First-principles data

## orthorhombic nickel germanide in Pnma, no. 62
DFT (r2SCAN) results
remark: doubtful: it includes the strain energy of another functional's geometry
energy of formation: -0.27 eV/atom

## tetragonal Mn3GeO5 in P-42_1m, no. 113
PBE+U results
net moment: 0.00 μB/atom

## orthorhombic Hf2Ti2CrN5 in Imm2, no. 44
DFT-PBEsol results
energy of formation: -1.59 eV/atom

## vacancy-ordered double perovskite cesium tellurium iodide, +2% uniaxial strain along [111], other dimensions held
DFT-PBEsol results
mean distance to the nearest neighbour: 3.196 Å
shortest distance from Te to its first shell of neighbours: 2.937 Å
longest distance from Te to its first shell of neighbours: 2.937 Å

## orthorhombic TaNbO4 in Cmmm, no. 65
SevenNet-0 (machine-learned potential) results
remark: without LO-TO splitting
top optical phonon: 601 cm-1

## rhombohedral SnBiGaTe4 in R3m, no. 160, on the lattice of SnBiSbTe4
rev-vdW-DF2 results
mean distance to the nearest neighbour: 3.046 Å
mean distance from the Ga site to its 6 nearest neighbours: 3.027 Å

## monoclinic Sn4GeSi7 in Pm, no. 6, -3% biaxial strain in the (001) plane
GFN1-xTB (tight binding) results
energy relative to the unstrained cell: 21.05 meV/atom
mean in-plane stress, positive in tension: -4.451 GPa

## orthorhombic BaSrZr2O6 in Cmcm, no. 63, -0.8% biaxial strain in the (001) plane
DFT-PBE results
volume: 14.5 Å³/atom

## tetragonal K3BaSe2Br in P4/mmm, no. 123
rev-vdW-DF2 results
energy of formation: -1.53 eV/atom

## half-Heusler titanium cobalt antimonide, -1% biaxial strain in the (111) plane
LAK results
volume: 17.1 Å³/atom

## hexagonal cobalt(II) telluride in P6_3/mmc, no. 194
PBE+SOC results
density of states at the Fermi level: 0.842 states/eV per atom

## rhombohedral GeSb2Se4 in R3m, no. 160
rVV10 results
volume: 27.3 Å³/atom

## trigonal In8N5P3 in P3m1, no. 156
DFT-PBEsol results
calculated band gap: 0.00 eV

## rhombohedral ScGaZnO4 in R3m, no. 160
optB88-vdW results
calculated band gap: 2.36 eV

## VWGe4 in Pmc21
DFT-PBEsol results
energy of formation: -0.13 eV/atom

## rhombohedral barium stannate in R32, no. 155
PBE+D3 results
remark: doubtful
hole mass (harmonic mean over directions): 2.416 m_e

## GaAlInB5N8 in Pm
DFT-PBEsol results
volume: 8.2 Å³/atom

## rhombohedral ScGaSe2Te in R3m, no. 160
rev-vdW-DF2 results
energy of formation: -0.93 eV/atom

## tetragonal Ag3CuNi2Sn2 in P-4m2, no. 115, +1.6% uniaxial strain along [100]
SevenNet-l3i5 (machine-learned potential) results
energy relative to the unstrained cell: 0.694 meV/atom
uniaxial stress, positive in tension: 0.855 GPa

## tetragonal Ba2LiScO4 in P4/mmm, no. 123, -1% biaxial strain in the (001) plane
DFT-PBEsol results
lattice constant a: 4.068 Å
lattice constant c: 8.040 Å
density: 4.875 g/cm³
mean distance to the nearest neighbour: 2.112 Å
shortest distance from O to its first shell of neighbours: 1.771 Å
longest distance from O to its first shell of neighbours: 2.034 Å

## monoclinic niobium pentoxide in P2/m, no. 10
DFT-PBEsol results
volume: 13.7 Å³/atom
expt.: Nb2O5 (C2/c): volume 11.91 Å³/atom (diffraction)

## monoclinic Ge3Sb2S3Te3 in Cm, no. 8, +1.5% biaxial strain in the (100) plane
DFT (r2SCAN) results
volume: 29.0 Å³/atom

## NiAs-type MoN in P63/mmc, -1.6% biaxial strain in the (10-10) plane
DFT-PBEsol results
density of states within about 0.2 eV of the Fermi level: 0.451 states/eV per atom
mean Fermi velocity: 7.175 10⁵ m/s
energy relative to the unstrained cell: 13.11 meV/atom
mean in-plane stress, positive in tension: -13.39 GPa

## orthorhombic FeBiI in Pmn2_1, no. 31, -0.75% uniaxial strain along [001]
DFT-PBEsol results
net moment: 0.54 μB/atom